DFT (PBEsol) run on CoNi4Ag3 (space group P4mm, no. 99), under biaxial strain of +1.5% in the (100) plane finished: density of electronic states g(E) within roughly 0.2 eV on either side of the Fermi level = 1.101 states/eV per atom, spin polarization near the Fermi level = -66.85 %, highest spin moment of any atom = 1.787 μ_B, energy difference ΔE with respect to the unstrained lattice = 2.939 meV per atom, direction-averaged in-plane stress σ_ip (positive for tension) = 2.407 GPa
MGGAC run on moganite (silicon(IV) oxide) (space group C2/c, no. 15), ε_[100] = +3%, uniaxial finished: electron effective mass m* = 0.51 m_0 [expt.: SiO2 (amorphous): electron mass 0.5 m_e (film, tunnelling effective mass, thermally grown thin oxide, Fowler-Nordheim tunnelling)]
r2SCAN+D3(BJ) run on PdO2F5 (space group P1, no. 1), P = 1.5 GPa finished: lattice constant a = 3.963 Å, lattice constant c = 6.118 Å, theoretical density = 4.114 g/cm^3, average nearest-neighbour interatomic distance = 1.729 Å, relative volume change = -3.756 %
r2SCAN+rVV10 run on NbTiN (space group P4/nmm) finished: cell volume per atom = 13.1 Å^3/atom
TM run on SrPtIn (space group Pnma, no. 62) finished: computed bandgap = 0.00 eV
DFT-LDA run on MnNiZn2 (space group I4/mmm, no. 139), P = 3 GPa finished: magnetization M = 0.86 μ_B/atom
LDA+SOC run on PdCdIn4 (space group P4/mmm) finished: density of electronic states g(E) within roughly 0.2 eV on either side of the Fermi level = 0.359 states/eV per atom
r2SCAN+rVV10 run on CO2 (space group Cmce), at 2 GPa (remark: without LO-TO splitting) finished: maximum zone-center phonon frequency (no LO-TO splitting) = 2397 cm⁻¹ [expt.: CO2 (alpha-CO2 (cubic), Pa-3): highest zone-centre phonon 2344 cm⁻¹ (film, 65 K, infrared transmission spectroscopy)]
M06-SX run on Al5N3PAs (space group C222) finished: computed bandgap = 1.02 eV
DFT-LDA run on TiNi2Sb (space group Fm-3m, no. 225), lattice fixed to that of ZrNi2Sb finished: density of electronic states g(E) within roughly 0.2 eV on either side of the Fermi level = 0.603 states/eV per atom, mean Fermi velocity ⟨v_F⟩ = 3.695 10⁵ m/s, highest spin moment of any atom = 0.000 μ_B
MACE-MPA-0 (machine-learned potential) run on Ti2NbVO8 (space group P2/m, no. 10), under biaxial strain of +0.5% in the (001) plane finished: energy difference ΔE with respect to the unstrained lattice = 0.444 meV per atom, direction-averaged in-plane stress σ_ip (positive for tension) = 1.244 GPa
r2SCAN meta-GGA run on uranium diantimonide (space group P4/nmm, no. 129), ε_[110] = +0.5%, uniaxial finished: density of electronic states g(E) within roughly 0.4 eV on either side of the Fermi level = 0.824 states/eV per atom, highest spin moment of any atom = 2.089 μ_B [expt.: unstrained USb2 (P4/nmm): ordered moment 1.9 μB (single crystal, for U, elastic neutron scattering)]